DFT results

## Cu4Mn3FeIn8O20 (P-6m2)
r²SCAN+U results
bulk modulus: 164 GPa

## NaMnVO4 (Pnma)
r²SCAN+U+rVV10 results
bulk modulus: 91 GPa

## CrTaO4 (I41md)
r²SCAN+U results
bulk modulus: 233 GPa
experiment: CrTaO4 (alloy, P42/mnm): bulk modulus 181 GPa

## VPd5 (P4/mmm)
r2SCAN results
bulk modulus: 182 GPa